| Formula | Symmetry | Case | Theory | Remark | Result | measured |
|---|---|---|---|---|---|---|
| Mg4PdZn2 | R-3m | - | DFT (r2SCAN) | - | single-crystal elastic constant C33 109.4 GPa; single-crystal elastic constant C44 22.18 GPa; Poisson's ratio (Hill) 0.310; speed of sound (longitudinal, polycrystalline) 4.576 km s⁻¹; transverse wave speed cT in a polycrystalline solid 2.401 km s⁻¹; Debye temperature derived from elastic moduli 302.5 K | - |
| SiC2N4 | Pn-3m | - | DFT (r2SCAN) | - | computed direct band gap 4.821 eV | - |
| MnCo2Ge | Fm-3m | +3% biaxial strain in the (001) plane, other dimensions held | PBEsol+SOC | - | DOS within ~0.2 eV of EF 0.336 states/eV per atom; maximum atom-resolved spin moment 3.064 μ_B; maximum magnitude of the site-projected orbital moment 0.030 μ_B | unstrained MnCo2Ge (Fm-3m): ordered moment 3.25 μB (for Mn, XMCD) |
| CaCoF5 | C2/m | -3% biaxial strain in the (001) plane | hybrid DFT (HSE06) | - | volume per atom 13.9 Å³/atom | - |
| As4Te5 | P2_1/m | - | PET-OMAD-S+D3(BJ) (machine-learned potential) | - | volume per atom 27.1 Å³/atom | - |
| Ni2Te | P6_3/mmc | - | DFT (r2SCAN) | - | bulk modulus 124 GPa | - |
| La3Ni4Ga2 | C2/m | +1.6% biaxial strain in the (100) plane | hybrid DFT (HSE06) | - | computed band gap Eg 0.00 eV | - |
| HfSn3O8 | C2/m | - | DFT (r2SCAN) | - | E_form -2.39 eV atom⁻¹ | - |
| delafossite copper indium oxide | R-3m | +3% shear strain between [1-100] and [11-20] | DFT-PBEsol | - | E_strain 1.921 meV per atom; shear stress τ 1.504 GPa | - |
| NbSi2O6 | P-31m | - | DFT-PBEsol | - | E_form -2.69 eV atom⁻¹ | - |
| Hf3MoN3 | R3m | - | PET-MAD-S 1.6 (machine-learned potential) | - | wavenumber of the lowest-lying optical phonon at the Brillouin zone centre (negative if imaginary) 64.66 1/cm | - |
| RuP4 | C2221 | - | HSE12s+SOC | - | computed band gap Eg 1.59 eV | RuP4 (r, CdP4 type, P21/c): band gap 0.38 eV (powder, 300 to 500 K, thermal gap, twice the resistivity activation energy, resistivity vs temperature) |
| copper(II) metavanadate | P-1 | -2% uniaxial strain along [001] | DFT (r2SCAN) | doubtful | reciprocal of the direction-averaged inverse hole effective mass 2.702 m₀ | - |
| GdNiMg4Ge2 | R-3m | - | DFT-PBEsol | - | volume per atom 21.3 Å³/atom | - |
| NaBiSn2O6 | Cmm2 | - | mBJ | - | electron band mass 0.37 m₀ | - |
| Sr2Ni3ZnGa4 | P-4m2 | - | AM05 | doubtful: it includes the strain energy of another functional's geometry | E_form -0.35 eV atom⁻¹ | - |